Simulation summary

MACE-MPA-0 (machine-learned potential) gives NiCuAl in Pmmm a ΔH_f of 0.08 eV/atom.
DFT (PBEsol) predicts that rhombohedral Bi2 O6 Pb1 Zn1 in No. 146 has a ΔH_f of -1.20 eV/atom.
rev-vdW-DF2 predicts that SnMoTe4 in P2/m has a ΔH_f of -0.08 eV/atom.
DFT (PBE) predicts that tetragonal Na1 O6 Sc1 Zr2 in No. 123 (remark: doubtful: it includes the strain energy of another functional's geometry) has a ΔH_f of -2.90 eV/atom.
vdW-DF2 predicts that HfZrNbS6 in P3m1 (remark: doubtful: it includes the strain energy of another functional's geometry) has a ΔH_f of -1.57 eV/atom.
DFT (PBE) gives cubic F3 Sn1 Tl1 in No. 221 a ΔH_f of -1.98 eV/atom.
When CdAl2O4 (Fd-3m) is measured, the formation enthalpy is -1917 kJ/mol, or -2.838 eV/atom (298 K, Kubaschewski's thermochemical tables). DFT-LDA predicts that spinel CdAl₂O₄ (remark: doubtful: it includes the strain energy of another functional's geometry) has a ΔH_f of -2.73 eV/atom.
BLYP gives tetragonal O6 Pb2 Ti1 Zr1 in No. 87 a ΔH_f of -2.47 eV/atom.
AM05 gives tetragonal Cs2 Nb1 O6 Ta1 in No. 123 a ΔH_f of -2.29 eV/atom.
Experimentally, BiSe (P-3m1) has a formation enthalpy of -44 kJ/mol (298.15 K, solution calorimetry). DFT (PBEsol) predicts that BiSe in P63/mmc has a ΔH_f of -0.16 eV/atom.
PET-MAD-S 1.6 (machine-learned potential) predicts that rhombohedral Ge1 Si9 in No. 160 has a ΔH_f of 0.00 eV/atom.
PET-OMAD-S (machine-learned potential) gives orthorhombic As1 Ga1 In1 Sb1 in No. 25 a ΔH_f of -0.14 eV/atom.